Calculated properties

Compound & Symmetry & Case & Method & Remark & Computed band gap Eg [eV] & experiment \\
\hline
AlGa3N2As2 & #1 & - & HSE06 & - & 0.0 & - \\
Y2LaMg5 & #139 & - & HSE06 & - & 0.0 & - \\
Ba3Ge4 & Immm & - & PBEsol+D3(BJ) & - & 0.0 & - \\
CoNi2 & - & (001) film, about 10 Å thick & HSE06 & - & 0.0 & - \\
(11-20) Mg3N2 surface & #167 & 10.8 Å thick & PBEsol+D3(BJ) & - & 0.6 & bulk Mg3N2 (Ia-3): band gap 2.8 eV \\
LaY4Au5 & P4/mmm & (110) surface, 7.5 Å film & r2SCAN & - & 0.0 & - \\
IrBaAs2 & #63 & - & vdW-DF2 & - & 0.0 & - \\
(110) Ba4GeBr4 surface & #12 & 13.5 Å thick & GAM & - & 0.4 & - \\
LaPd5Al2 & I4/mmm & (100) surface, 10.4 Å film & HSE06 & - & 0.0 & - \\
YAgSe2 & P3m1 & - & HSE06 & - & 2.7 & - \\
(110) PdMoHf4 surface & #123 & 7.0 Å thick & HSE06 & - & 0.0 & - \\
Cu3ZnS4 & #215 & - & HSE06 & - & 0.0 & - \\
(101) PdSr2 surface & #140 & 5.1 Å thick & r²SCAN+SOC & - & 0.0 & - \\
InAuMg & #216 & - & LDA & - & 0.0 & - \\
(100) MnCoCaGe2 surface & #119 & 3.9 Å thick & HSEsol & - & 0.0 & - \\
(110) ReK3H6 surface & #225 & 6.0 Å thick & PBEsol+SOC & doubtful: so small a gap may close between the k-points & 0.1 & - \\